DFT results

GGA-PBEsol run on tetragonal CoFePtNi (P4mm, tetragonal) finished: total magnetic moment per atom = 1.4 μB per atom; vs measured: Fe0.25Co0.25Ni0.25Pt0.25 (alloy, Fm-3m): saturation moment per atom = 1.464 μB (magnetization isotherm at 50 K)
r²SCAN-L run on Sr2Pt4Si3 (I-4m2) finished: index of refraction at 193 nm = 1.428, 193 nm extinction coefficient = 1.497
GGA-PBEsol run on tetragonal WCo3Si5 (I-4m2, tetragonal) (remark: without LO-TO splitting) finished: maximum zone-center phonon frequency (no LO-TO splitting) = 421 cm⁻¹
SOGGA run on tetragonal Rh4CuZnGa2 (P4/mmm, tetragonal), ordered, space group P4/mmm, 33% unlike pairs (remark: doubtful: it includes the strain energy of another functional's geometry) finished: energy difference ΔE with respect to the P4/mmm arrangement having 100% dissimilar-atom pairs = 24.81 meV/atom
r²SCAN run on orthorhombic InAl2B2Sb4P (Imm2, orthorhombic), in the unit cell of InAl2B2Sb4As finished: nearest-neighbor distance averaged over all atoms = 2.356 Å, average nearest-neighbor distance at the 4-coordinate P site = 2.461 Å
r²SCAN+D3(BJ) run on monoclinic C2I4O2Pt2 (C2/c, monoclinic), at a pressure of 6 GPa finished: average electron effective mass = 0.77 mₑ
GGA-PBEsol run on tetragonal RuCo8 (I4/mmm, tetragonal), in the unit cell of RuIr8 finished: DOS within ~0.2 eV of EF = 1.318 states/eV per atom, spin polarisation near the Fermi level = -69.63 %, largest on-site spin moment = 2.006 μB
GGA-PBEsol run on NaSbO3 (Cmcm), +2% uniaxial strain along [010] finished: elastic strain energy = 3.557 meV/atom, axial stress under uniaxial loading (tensile positive) = 5.044 GPa
rev-vdW-DF2 run on trigonal Ge3S2Te4 (P3m1, trigonal), at a pressure of 2 GPa finished: DOS within ~0.2 eV of EF = 0.649 states/eV per atom
HSE run on HfZrMo4O16 (C2/m), +1% uniaxial strain along [100] finished: calculated min. direct gap = 4.276 eV
PET-OMat-S (machine-learned potential) run on orthorhombic Bi2TeO6 (Cmce, orthorhombic), at a pressure of 6 GPa finished: atomic volume = 13 Å³/atom
LDA run on cubic CrS2 (Pa-3, cubic) finished: atomic volume = 14 Å³/atom
r²SCAN run on SrCoPdO6 (P-31m) (remark: doubtful: a missing or small moment may come from starting with too little spin, or none) finished: DOS within ~0.4 eV of EF = 0.620 states/eV per atom, spin polarisation near the Fermi level = -29.74 %
PET-OMAD-S (machine-learned potential) run on rhombohedral MgCd2Sn2Se5 (R3m, rhombohedral), ordered, space group R3m, 30% unlike pairs finished: K0 = 58 GPa
HSE run on Ru3Mo3Ni2 (P4mm) finished: ΔEf = 0.1 eV per atom
r²SCAN run on FeCoPd6 (P4/mmm), at 7.5 GPa finished: DOS within ~0.2 eV of EF = 0.717 states/eV per atom, spin polarisation near the Fermi level = -51.10 %, largest on-site spin moment = 3.451 μB
GGA-PBEsol run on monoclinic AuSnBi (C2, monoclinic) finished: atomic volume = 26 Å³/atom
GGA-PBEsol run on hexagonal HfTiAsB (P63mc, hexagonal) finished: ΔEf = -0.8 eV per atom
HSE06+D3 run on orthorhombic CSe2 (Pbcn, orthorhombic), at a pressure of 2 GPa finished: enthalpy difference with respect to the P42/mnm structure = -15.46 meV/atom
r²SCAN run on orthorhombic Hf2Pt3Mn3 (Pmmm, orthorhombic) finished: total magnetic moment per atom = 1.1 μB per atom
SOGGA11 run on monoclinic ZrTi2Ta6 (C2/m, monoclinic) finished: atomic volume = 19 Å³/atom
r²SCAN run on orthorhombic Ca2TaO3 (Immm, orthorhombic), at a pressure of 16 GPa finished: DOS within ~0.2 eV of EF = 0.344 states/eV per atom
r²SCAN+rVV10 run on tetragonal Sc5FePd4 (P4/mmm, tetragonal) finished: ΔEf = -0.7 eV per atom
SevenNet-l3i5 (machine-learned potential) run on monoclinic Ba6SSe3Te2 (C2/m, monoclinic) finished: ΔEf = -2.0 eV per atom